First-principles data

Ag₂F₆GaLi in Fm3̄m / hybrid DFT (HSE06) / calculated direct band gap: 4.67 eV
KZnP in P63/mmc / hybrid DFT (HSE06) / calculated direct band gap: 1.62 eV / crystal density: 3.04 g cm⁻³ / formation energy with respect to competing phases: -92 meV atom⁻¹
BeK₂O₄Ti in I4̄ / DFT (r2SCAN) / calculated direct band gap: 5.03 eV
AlBNa₂S₄ in P2/c / hybrid DFT (HSE06) / calculated direct band gap: 3.94 eV
Cl₄FHfIn in C2/m / hybrid DFT (HSE06) / calculated direct band gap: 3.88 eV
TeO₂ (tellurium dioxide) in P2₁/c / DFT (PBEsol) / calculated direct band gap: 2.28 eV [experimental value: TeO2 (alpha-TeO2 (paratellurite), P41212): smallest direct gap = 3.79 eV (powder, diffuse reflectance spectroscopy)]
pyrite-type CdS2 in Pa-3 / hybrid DFT (HSE06) / calculated direct band gap: 2.45 eV / crystal density: 4.58 g cm⁻³ / formation energy with respect to competing phases: 86 meV atom⁻¹
K2Mg(CO3)2 in R-3m / hybrid DFT (HSE06) / calculated direct band gap: 6.24 eV / crystal density: 2.74 g cm⁻³ / formation energy with respect to competing phases: -5 meV atom⁻¹ [experimental value: density = 2.671 g/cm³ (single crystal)]
BiScO2Br2 in Pmma / hybrid DFT (HSE06) / calculated direct band gap: 4.45 eV
As₂Ge₂MgSe₂ in P3̄m1 / hybrid DFT (HSE06) / calculated direct band gap: 1.10 eV
AlBi₂InSe₆ in R3m / optB86b-vdW / calculated direct band gap: 0.78 eV
AlOI (aluminum oxyiodide) in Pmmn / hybrid DFT (HSE06) / calculated direct band gap: 3.12 eV
Cs₂ZrF₆ (cesium hexafluorozirconate) in P3̄m1 / hybrid DFT (HSE06) / calculated direct band gap: 9.18 eV
Rb2CdTiO4 in I-4 / hybrid DFT (HSE06) / calculated direct band gap: 4.82 eV
SbSCl (antimony sulfochloride) in P4/nmm / hybrid DFT (HSE06) / calculated direct band gap: 0.24 eV
Na₃PO₄ (trisodium phosphate) in I4̄2m / DFT (r2SCAN) / calculated direct band gap: 5.31 eV